Calculated properties

Sn$_{11}$VO$_{24}$ in #25
functional: PBE
volume: 12.2 Å³/atom

cubic CsSnBr$_{3}$, (110) in-plane biaxial strain of -1%
functional: PET-OMAD-S (machine-learned potential)
volume: 37.7 Å³/atom

La3In in P63/mmc, -3.6% biaxial strain in the (10-10) plane
functional: vdW-DF
volume: 33.9 Å³/atom
experiment: unstrained La3In (Pm-3m): volume = 32.88 Å³/atom (diffraction)

Ge$_{2}$SiC in #187, under 0.5 GPa
functional: GFN1-xTB (tight binding)
remark: without LO-TO splitting
top optical phonon: 554 cm-1

ordered MoS$_{0.75}$Se$_{0.75}$Te$_{0.5}$ in #156
functional: r2SCAN
hole mass (harmonic mean over directions): 0.954 m_e

Cd8STe7 in Pmmm
functional: PET-OMAD-S (machine-learned potential)
bulk modulus: 56 GPa

Ag$_{2}$Cu$_{2}$OS in #35, -3% [100] uniaxial strain
functional: PBE
volume: 19.0 Å³/atom

TiCoSi$_{4}$ in #38
functional: PBEsol
volume: 12.7 Å³/atom

EuCu9Zn2 in P63/mmc
functional: PBE+U
volume: 14.7 Å³/atom

Zn$_{6}$SSe$_{2}$Te$_{3}$ in #156
functional: r2SCAN
hole mass (harmonic mean over directions): 0.301 m_e

Ca2TaSnO6 in P4/mmm, at 10 GPa
functional: LDA
density of states within about 0.2 eV of the Fermi level: 0.389 states/eV per atom

MgCdZnO$_{3}$ in #4, (001) in-plane biaxial strain of +3%
functional: r2SCAN
remark: doubtful
hole mass (harmonic mean over directions): 1.563 m_e

CaZr$_{4}$O$_{8}$ in #166
functional: PBEsol
energy of formation: -3.15 eV/atom

ordered RbCl$_{0.8}$I$_{0.2}$ in #123, with the lattice vectors of Cs$_{5}$Cl$_{4}$I
functional: PBE
calculated smallest direct gap: 3.476 eV

Bi2Se3 in Pnma, at 3 GPa
functional: r2SCAN+rVV10
remark: doubtful
hole mass (harmonic mean over directions): 0.535 m_e
experiment: Bi2Se3 (R-3m) at ambient pressure: hole mass = 0.125 m_e

CsAsF$_{6}$ in #148, with the lattice vectors of CsSbF$_{6}$
functional: PBE0
calculated band gap: 7.99 eV

TaSbO$_{5}$ in #6, (001) in-plane biaxial strain of -4.5%
functional: PBEsol
energy relative to the unstrained cell: 56.24 meV/atom
mean in-plane stress, positive in tension: -12.08 GPa

NbMo3C2N2 in Pm, -2.4% biaxial strain in the (010) plane, other dimensions held
functional: optB88-vdW
density of states within about 0.2 eV of the Fermi level: 0.269 states/eV per atom

Ba$_{2}$OS in #166
functional: rSCAN
calculated smallest direct gap: 2.357 eV

Ti$_{3}$P$_{2}$Te$_{3}$ in #189
functional: PBE
volume: 20.1 Å³/atom

RuNiSn$_{8}$ in #120
functional: SevenNet-0 (machine-learned potential)
energy of formation: -0.14 eV/atom

CoPtAl$_{2}$ in #26
functional: PBEsol
energy of formation: -0.63 eV/atom

Au$_{4}$InBi in #146, +1.5% [0001] uniaxial strain
functional: PBEsol
mean transverse strain: -0.616 %

Ti3Co3Ge2Si in P-6, -2% biaxial strain in the (0001) plane
functional: PBE
density of states within about 0.2 eV of the Fermi level: 0.685 states/eV per atom